Calculations on TiPtSiGe (space group Pmn21) (+1% uniaxial strain along [100]) with PBEsol (remark: doubtful: the average over energy may be far from the value at the Fermi level itself, and can even change the other way) yield a density of states within about 0.2 eV of the Fermi energy of 0.406 states/eV per atom. With SCAN, we obtain for a nanosheet of ordered Sn0.5Ge0.5Se2 (remark: doubtful) a m_e* of 0.37 m_0. With WC, we obtain for ordered CdS0.5Se0.5 (space group Cm) an energy relative to the Cm ordering with 44% unlike pairs of 1.337 meV atom⁻¹. Calculations on CrGaS2Br2 (space group Pmm2) with LDA yield a net magnetization of 0.50 μB per atom. With LDA, we obtain for CdZn4Se5 (space group I-4m2) (+1.2% biaxial strain in the (001) plane) a m_e* of 0.08 m_0. With PBE, we obtain for BaZn2 (space group Imma) (-1% biaxial strain in the (001) plane) a maximum first-shell bond length around barium of 4.512 Å. Calculations on ordered Sn0.5Ge0.25Si0.25 (space group R3m) with PET-OMAD-S (machine-learned potential) yield an E_f of 0.16 eV/atom. With PBE, we obtain for ordered SnS0.4Se0.6 (space group R-3m) (in the Ge5S2Se3 lattice) an average nearest-neighbour interatomic distance of 2.768 Å and an average of the 6 shortest interatomic distances from the Sn site of 2.787 Å. Calculations on CrSb2 (space group Fdd2) (+1.5% biaxial strain parallel to (010)) with PBE yield a mean atomic volume of 23.6 Å^3/atom. In experiments on unstrained CrSb2 (Pnnm), the volume is 22.59 Å³/atom (diffraction). With PBE, we obtain for ordered Mg0.5Zn0.5WO4 (space group P2) (+1.2% axial strain in the [001] direction) a m_e* of 1.94 m_0. Calculations on zinc-blende InP (-2% axial strain in the [111] direction) with PBE+D3(BJ) yield a m_e* of 0.05 m_0. In experiments on unstrained InP (F-43m), the electron mass is 0.079 m_e (interband magnetooptic transitions). Calculations on hexagonal close-packed Ir with GFN1-xTB (tight binding) (remark: without LO-TO splitting) yield a highest-frequency Γ mode without LO–TO splitting of 104 cm-1. With r2SCAN, we obtain for ordered Mg0.5Zn0.5O (space group P3m1) (remark: doubtful: it includes the strain energy of another functional's geometry) an E − E(R3m) of -22.30 meV atom⁻¹. Calculations on AlBN2 (space group P3m1) (under biaxial strain of -3% in the (0001) plane, other dimensions fixed) with GW (G₀W₀@PBE) yield a calculated E_g of 4.91 eV. With PET-OMat-S (machine-learned potential), we obtain for pyrite-type CdS2 (space group Pa-3) (+3% uniaxial strain along [111], other dimensions held) a total energy per atom referenced to zero strain of 5.107 meV atom⁻¹ and a uniaxial stress (+ tensile, − compressive) of 2.440 GPa. Calculations on BiAlO3 (space group Pmm2) (at 6 gigapascals) with WC (remark: doubtful) yield a mean atomic volume of 11.4 Å^3/atom.